Simulation summary

Compound & Symmetry & Case & Theory & Remark & Result & experiment \\
\hline
hexagonal CrH & P63/mmc & - & r2SCAN meta-GGA & - & volume 7.8 Å^3/atom & - \\
orthorhombic SiP & - & - & r2SCANh & - & lattice constant a 3.518 Å; lattice parameter b 20.501 Å; c lattice constant 14.521 Å & a = 3.526, b = 20.563, c = 13.666 Å (single crystal, 293 K, single-crystal X-ray diffraction, on the paper's own axes) \\
MnSO4 & Cmcm & - & rVV10 & - & lattice constant a 5.349 Å; lattice parameter b 8.086 Å; c lattice constant 6.779 Å & a = 5.267, b = 8.046, c = 6.848 Å (diffraction, on the paper's own axes) \\
ZnGa$_2$O$_4$ spinel & - & - & BLYP & of the electrons alone, at long wavelengths & optical index n 2.07; birefringence 0.000 & refractive index = 2.074 (spinel, single crystal, at 300 nm, ellipsometry) \\
PrScO$_3$ & Pnma, no. 62 & - & optB88-vdW & - & lattice constant a 5.827 Å; lattice parameter b 8.063 Å; c lattice constant 5.626 Å & a = 5.78, b = 8.024, c = 5.607 Å (orthorhombic perovskite, Pnma setting, powder X-ray diffraction, on the paper's own axes) \\
AlB2-type CrB$_2$ & - & - & MS2 & - & isotropic modulus of rigidity 218 GPa; effective isotropic Young modulus Y 506 GPa; orientation-averaged Poisson's ratio 0.163; single-crystal elastic constant C11 661 GPa; single-crystal elastic constant C12 98.2 GPa; single-crystal elastic constant C13 86.4 GPa & shear modulus = 175 GPa (single crystal, 300 K, rectangular parallelepiped resonance), Young's modulus = 540 GPa, Poisson's ratio = 0.207 (300 K, Hill average of measured elastic constants), C11 = 583.7 GPa (single crystal, 300 K, rectangular parallelepiped resonance), C12 = 117.3 GPa (single crystal, 300 K, rectangular parallelepiped resonance), C13 = 119.7 GPa (single crystal, 300 K, rectangular parallelepiped resonance) \\
UB$_2$ & P6/mmm, no. 191 & - & HSE06, corrected for spin-orbit coupling & - & ΔE$_f$ -0.73 eV atom⁻¹ & formation enthalpy = -161.5 kJ/mol (298 K) \\
SrMgF$_4$ & P2$_1$, no. 4 & geometry optimized with r2SCAN & G0W0 from r2SCAN & - & computed bandgap energy 11.58 eV & - \\
KPb$_2$Cl$_5$ & P2$_1$/c, no. 14 & - & LAK & - & ΔE$_f$ -1.78 eV atom⁻¹ & - \\
SrCd$_2$Sb$_2$ & P$\bar{3}$m1, no. 164 & - & DFT (PBE) & - & lattice constant a 4.798 Å; c lattice constant 7.875 Å & a = 4.709, c = 7.822 Å (diffraction) \\
antifluorite Na$_2$Te & - & - & PBE0 & - & computed bandgap energy 3.52 eV & - \\
Sr2YTaO6 & P21/c & - & HSE06, corrected for spin-orbit coupling & - & ΔE$_f$ -3.28 eV atom⁻¹ & - \\
scheelite LiYF$_4$ & - & - & r2SCAN0 & - & single-crystal elastic constant C33 179 GPa; single-crystal elastic constant C44 43.4 GPa; single-crystal elastic constant C66 25.6 GPa & C33 = 156 GPa (tetragonal, single crystal, 298 K), C44 = 40.6 GPa (ultrasonic), C66 = 17.7 GPa (ultrasonic) \\
PdPb$_2$ & I4/mcm, no. 140 & - & r2SCAN+rVV10 & - & cohesive energy (E$_c$) 3.78 eV atom⁻¹ & - \\
gamma-CuI & F-43m & - & r2SCAN+rVV10 & - & ε$_s$ 6.9 & static permittivity = 6.5 \\
Tl2CeP2S7 & P21/c & - & DFT (PBE) & - & ΔE$_f$ -0.75 eV atom⁻¹ & - \\